{"compound": "rock-salt burnt lime", "experiment": "shear modulus 81 GPa, Young's modulus 181 GPa (polycrystal, 273 K), Poisson's ratio 0.23, C11 220.5 GPa (lime, single crystal, 298 K), C12 57.67 GPa (single crystal, 300 K, resonant ultrasound spectroscopy)", "method": "DFT (LDA)", "isotropic modulus of rigidity [GPa]": 87.1, "Young's modulus (isotropic average) [GPa]": 213, "ν_iso": 0.224, "elastic constant C11 [GPa]": 261, "elastic constant C12 [GPa]": 63.0, "elastic constant C13 [GPa]": 63.0}
{"compound": "cubic Laves phase lanthanum dialuminide", "space_group": "Fd-3m", "experiment": "C11 144 GPa", "method": "r2SCAN+D3", "isotropic modulus of rigidity [GPa]": 50.2, "Young's modulus (isotropic average) [GPa]": 122, "ν_iso": 0.219, "elastic constant C11 [GPa]": 152, "elastic constant C12 [GPa]": 32.7, "elastic constant C13 [GPa]": 32.7}
{"compound": "calcium wolframate", "space_group": "I41/a", "experiment": "shear modulus 37.41 GPa (tetragonal, 293 K, Hill average of single-crystal elastic constants), Young's modulus 96 GPa, Poisson's ratio 0.31 (tetragonal, 293 K, Hill average of measured adiabatic single-crystal elastic constants), C11 146 GPa (tetragonal, single crystal, 298 K), C12 55.4 GPa (single crystal, 293 K), C13 56.17 GPa (300 K, ultrasound velocities)", "method": "SCAN", "isotropic modulus of rigidity [GPa]": 38.8, "Young's modulus (isotropic average) [GPa]": 102, "ν_iso": 0.316, "elastic constant C11 [GPa]": 159, "elastic constant C12 [GPa]": 65.4, "elastic constant C13 [GPa]": 60.0}
{"compound": "GdFeO3-type YTiO3", "method": "PBE0", "isotropic modulus of rigidity [GPa]": 74.5, "Young's modulus (isotropic average) [GPa]": 198, "ν_iso": 0.327, "elastic constant C11 [GPa]": 313, "elastic constant C12 [GPa]": 164, "elastic constant C13 [GPa]": 163}
{"compound": "calcium metastannate", "space_group": "Pnma", "experiment": "shear modulus 88 GPa (powder, ultrasonic interferometry)", "method": "rev-vdW-DF2", "isotropic modulus of rigidity [GPa]": 80.2, "Young's modulus (isotropic average) [GPa]": 204, "ν_iso": 0.274, "elastic constant C11 [GPa]": 279, "elastic constant C12 [GPa]": 93.0, "elastic constant C13 [GPa]": 110}
{"compound": "gadolinium orthoaluminate perovskite", "experiment": "shear modulus 120 GPa (perovskite, isotropic aggregate)", "method": "PBE0", "isotropic modulus of rigidity [GPa]": 123, "Young's modulus (isotropic average) [GPa]": 306, "ν_iso": 0.248, "elastic constant C11 [GPa]": 301, "elastic constant C12 [GPa]": 127, "elastic constant C13 [GPa]": 122}
{"compound": "hexagonal close-packed elemental thallium", "experiment": "shear modulus 2.8 GPa (hexagonal), Young's modulus 7.9 GPa (hcp, 298 K), Poisson's ratio 0.454 (hcp), C11 40.8 GPa (single crystal, 300 K), C12 35.4 GPa (single crystal, 300 K, ultrasonic pulse-echo), C13 29.9 GPa (hexagonal, single crystal, 298 K)", "method": "BLYP", "isotropic modulus of rigidity [GPa]": 3.27, "Young's modulus (isotropic average) [GPa]": 9.24, "ν_iso": 0.414, "elastic constant C11 [GPa]": 18.9, "elastic constant C12 [GPa]": 15.9, "elastic constant C13 [GPa]": 16.1}
{"compound": "pyrite cobalt disulphide", "method": "HSE06+D3", "remark": "near a switch in D3", "isotropic modulus of rigidity [GPa]": 87.2, "Young's modulus (isotropic average) [GPa]": 204, "ν_iso": 0.170}
{"compound": "CePO4", "space_group": "P21/c", "experiment": "shear modulus 58 GPa (polycrystal), Young's modulus 150 GPa (polycrystal)", "method": "revPBE", "isotropic modulus of rigidity [GPa]": 41.7, "Young's modulus (isotropic average) [GPa]": 108, "ν_iso": 0.300, "elastic constant C11 [GPa]": 208, "elastic constant C12 [GPa]": 67.5, "elastic constant C13 [GPa]": 67.6}
{"compound": "copper(I) chromite", "space_group": "R-3m", "experiment": "C11 242 GPa (experimental value quoted from Aktas et al.)", "method": "B3LYP", "isotropic modulus of rigidity [GPa]": 63.3, "Young's modulus (isotropic average) [GPa]": 168, "ν_iso": 0.327, "elastic constant C11 [GPa]": 242, "elastic constant C12 [GPa]": 73.2, "elastic constant C13 [GPa]": 114}
{"compound": "terbium iron garnet (TbIG)", "method": "DFT-r2SCAN", "isotropic modulus of rigidity [GPa]": 76.2, "Young's modulus (isotropic average) [GPa]": 199, "ν_iso": 0.303, "elastic constant C11 [GPa]": 272, "elastic constant C12 [GPa]": 116, "elastic constant C13 [GPa]": 116}
{"compound": "cubic trihafnium tetranitride", "space_group": "I-43d", "method": "DFT (LDA)", "isotropic modulus of rigidity [GPa]": 161, "Young's modulus (isotropic average) [GPa]": 405, "ν_iso": 0.255, "elastic constant C11 [GPa]": 501, "elastic constant C12 [GPa]": 164, "elastic constant C13 [GPa]": 164}